{"compound": "La2Ga3Si", "space_group": "P-6m2", "method": "r2SCAN", "mean atomic volume [Å^3/atom]": 23.2}
{"compound": "LiCu3MnS4", "space_group": "P-43m", "method": "r2SCAN", "mean atomic volume [Å^3/atom]": 17.8}
{"compound": "EuCrTeO6", "space_group": "P-31c", "method": "r2SCAN", "mean atomic volume [Å^3/atom]": 12.8}
{"compound": "LaTa2Ru3", "space_group": "P4/mmm", "method": "r2SCAN", "mean atomic volume [Å^3/atom]": 17.9}
{"compound": "Y4FeBi", "space_group": "C2/c", "method": "r2SCAN", "mean atomic volume [Å^3/atom]": 28.3}
{"compound": "Sr9Sn3O2", "space_group": "P-3m1", "method": "r2SCAN", "mean atomic volume [Å^3/atom]": 30.6}
{"compound": "FrTaTeO6", "space_group": "P312", "method": "r2SCAN", "mean atomic volume [Å^3/atom]": 18.8}
{"compound": "Ca2Mn2Si2C", "space_group": "C2/m", "method": "r2SCAN", "mean atomic volume [Å^3/atom]": 17.1}
{"compound": "YCo2B2", "space_group": "P-1", "method": "r2SCAN", "mean atomic volume [Å^3/atom]": 11.9, "observed": "YCo2B2 (I4/mmm): volume 11.84 Å³/atom (diffraction)"}
{"compound": "Fe2(C2O4)(HPO4)2·4H2O", "space_group": "P21/c", "method": "r²SCAN+U+rVV10", "mean atomic volume [Å^3/atom]": 9.4, "observed": "volume 9.59 Å³/atom (120 K, diffraction)"}
{"compound": "TlYbI3", "space_group": "Cmcm", "method": "r²SCAN+rVV10", "mean atomic volume [Å^3/atom]": 38.5}
{"compound": "WCl5", "space_group": "C2/m", "method": "r²SCAN+U+rVV10", "mean atomic volume [Å^3/atom]": 25.4}
{"compound": "ScSbO3", "space_group": "C2/c", "method": "r2SCAN", "mean atomic volume [Å^3/atom]": 13.9}
{"compound": "C11H15BO3", "space_group": "P-1", "method": "r²SCAN+rVV10", "mean atomic volume [Å^3/atom]": 8.2}
{"compound": "Co2Te3", "space_group": "R-3c", "method": "r2SCAN", "mean atomic volume [Å^3/atom]": 21.0}
{"compound": "NiPt5", "space_group": "Cmmm", "method": "r2SCAN", "mean atomic volume [Å^3/atom]": 14.9}